{"compound": "Ba₃VMn₂O₉", "space_group": "R3̄m, No. 166", "method": "PBE+U", "magnetic moment [Bohr magnetons per atom]": 0.5}
{"compound": "Li₂CoCl₄", "space_group": "Cmmm, No. 65", "system": "biaxially strained by -1.5% in the (001) plane", "method": "GGA-PBE", "cell length a [angstrom]": 7.199, "lattice constant b [angstrom]": 10.10, "c-axis lattice parameter [angstrom]": 3.657, "crystallographic density Dx [g/cm^3]": 2.680, "mean nearest-neighbor separation [angstrom]": 2.465, "minimum first-shell coordination distance d_min of Co [angstrom]": 2.426, "measured": "Li2CoCl4 (low temperature orthorhombic, Cmmm): a = 7.139, b = 10.19, c = 3.594 Å (3.5 K, neutron powder diffraction, on the paper's own axes)"}
{"compound": "FeB-type hafnium monosilicide", "system": "+1.5% [001]/[010] shear strain", "method": "GGA-PBEsol", "mean nearest-neighbor separation [angstrom]": 2.561, "minimum first-shell coordination distance d_min of Si [angstrom]": 2.437, "longest Si bond length in the first coordination shell [angstrom]": 2.872}
{"compound": "SnSi11", "space_group": "Pmm2", "method": "GGA-PBE", "formation energy from the elements [eV/atom]": 0.0}